Computed values

BaPdSe2 (barium palladium selenide) (Cmcm) / DFT-r2SCAN / average volume per atom 29 Å³ per atom
TlAl7P8S32 (P2) / HSE06+D3 / average volume per atom 21 Å³ per atom
Ba4PbSb2 (I-42d) / DFT-r2SCAN / average volume per atom 43 Å³ per atom
Hf12Al4C7 (hafnium aluminum carbide) (P-3m1) / DFT-r2SCAN / average volume per atom 15 Å³ per atom
Fe10Pt17Al3 intermetallic (C2) / DFT-r2SCAN / average volume per atom 14 Å³ per atom
CuSc2SbTe2 (P2/m) / r2SCAN+rVV10 / average volume per atom 25 Å³ per atom
NbPt intermetallic (Pmma) / DFT-r2SCAN / average volume per atom 16 Å³ per atom
V10FeAl intermetallic (P-3m1) / DFT-r2SCAN / average volume per atom 13 Å³ per atom
VRe5N3 (vanadium rhenium nitride) (P63mc) / DFT-r2SCAN / average volume per atom 11 Å³ per atom
BiVO4 (bismuth vanadium oxide) (P3221) / DFT-r2SCAN / average volume per atom 18 Å³ per atom [experiment: BiVO4 (Pbcn): volume = 13.51 Å³/atom (diffraction)]
BaPtBi intermetallic (P-6m2) / DFT-r2SCAN / average volume per atom 31 Å³ per atom
CsAgHfS3 (cesium silver hafnium sulfide) (P21/m) / DFT-HSE06 / average volume per atom 26 Å³ per atom